formula; space group; case; experimental value; functional; remark; result
InAl2Sb3; Imm2, No. 44; [010]–[100] shear strain: +2.25%; -; r²SCAN; -; "directionally averaged hole effective mass (harmonic mean) 0.163 mₑ; E(ε) − E(0) 0.982 meV/atom; shear stress σs 0.447 GPa"
CsTaAs2O8; C2/m, No. 12; biaxial ε∥ = -1%, (010) plane; -; PBEsol; -; calculated bandgap energy 2.96 eV
VCoSb; F-43m; spins up-up-down-down; -; PBEsol; -; average nearest-neighbor distance 2.488 Å
Hf3GeO8; I-42m, No. 121; -; -; MS-PBEl; -; calculated bandgap energy 4.97 eV
Ba4PbO5; I4, No. 79; -; -; SevenNet-0 (machine-learned potential); without LO-TO splitting; highest phonon wavenumber at q = 0 (without LO–TO splitting) 369 cm-1
Pb2Cd2SnSe5; R3m, No. 160; ordered R3m structure with 12% unlike-atom pairs; -; WC; doubtful: it includes the strain energy of another functional's geometry; E_rel (reference: R-3m ordering, 0% unlike pairs) -1.992 meV/atom
V2Co3Pd; C2, No. 5; -; -; PET-OMat-S (machine-learned potential); without LO-TO splitting; highest phonon wavenumber at q = 0 (without LO–TO splitting) 299 cm-1
Ag2CuAsS4; Aem2, No. 39; -; -; r²SCAN; -; "density 4.758 g/cm³; average nearest-neighbor distance 2.287 Å; unit-cell parameter a 7.849 Å; lattice parameter b 8.453 Å; c-axis lattice parameter 10.15 Å"
WSnS4; P-6m2, No. 187; -; -; r²SCAN+D3(BJ); -; volume 20.1 A^3/atom
C10H8Br2Cl2N2Pd; P-1; -; -; rVV10; -; lowest ω_opt(Γ) (< 0 if imaginary) 42.43 cm-1
Ta8Ge; I4/mmm, No. 139; -; -; HISS; -; N(E) within ~0.2 eV of EF 0.622 states/eV per atom
MnS; P42/mnm, No. 136; 7.5 GPa; MnS (Fm-3m) at ambient pressure: ordered moment 4.54 μB (powder, for Mn, 4.2 K, neutron diffraction); r²SCAN; -; "directionally averaged hole effective mass (harmonic mean) 0.867 mₑ; maximum site-projected spin moment 3.669 Bohr magnetons"